Computed values

| Compound | Symmetry | Case | Functional | Remark | Result | expt. |
|---|---|---|---|---|---|---|
| Bi2OS2 | C2/m | - | DD-r²SCANH | - | theoretical band gap 2.24 eV | Bi2OS2 (P4/nmm): optical gap 0.99 eV (from a Tauc plot that assumes a direct transition, at an unstated temperature, by diffuse reflectance, on a powder) |
| cotunnite Cl2Pb | Pnma | (001) surface plane, 19.9 Å film | LDA | - | VBM depth below vacuum 6.96 eV | - |
| tantalum molybdenum tungsten selenide (TaMoW2Se8) | Pmm2 | - | r²SCAN+rVV10 | - | N(E) within ~0.4 eV of E_F 0.256 states/eV per atom | - |
| D019 Co3Pt | - | - | HSE06 | doubtful: the run may have ended in a false, metastable or unconverged electronic or spin state | N(E) within ~0.4 eV of E_F 0.418 states/eV per atom; spin polarisation in the vicinity of the Fermi level -57.18 %; maximum site-projected spin moment 2.180 μB | - |
| copper aluminum telluride (CuAlTe2) | Pm | - | TASK | - | hole eff. mass (directional harmonic avg.) 0.409 m_e | - |
| intermetallic MgZrPtAg | F-43m | Ti dopant on a Zr site (Ti_Zr), 1 in 8 | r2SCAN | - | unit cell dimension a 6.576 angstrom; mean dopant-site bond length (CN = 8) 2.754 angstrom; ΔV/V (per-atom volumes) -1.147 % | - |
| magnesium hafnium nitride (MgHf4N5) | I4/m | (110) surface plane, 10.0 Å film | r²SCAN+D3(BJ)-ATM | - | N(E) within ~0.2 eV of E_F 0.355 states/eV per atom | - |
| intermetallic Mg3Y3LuCo2 | Pm | - | OFR2 | - | N(E) within ~0.4 eV of E_F 0.894 states/eV per atom | - |
| intermetallic Ti4Ag3 | I4/mmm | (110) surface plane, 10.2 Å film | r²SCAN+rVV10 | - | N(E) within ~0.2 eV of E_F 1.165 states/eV per atom | - |
| cesium copper gold iodide (Cs2CuAuI6) | I4/mmm | - | PET-OMat-S+D3(BJ) (machine-learned potential) | - | atomic volume 39.2 Å³/atom | - |
| Ga | Cmcm | (110) surface, 13.1 Å film | PBEsol | doubtful | work function φ 4.15 eV | Ga (Cmce): work function 4 eV |
| La4Mg4N4O3S | Cm | - | r2SCAN | - | mean O–neighbor distance (2 nearest neighbors) 2.035 angstrom; mean S–neighbor distance (2 nearest neighbors) 2.340 angstrom | - |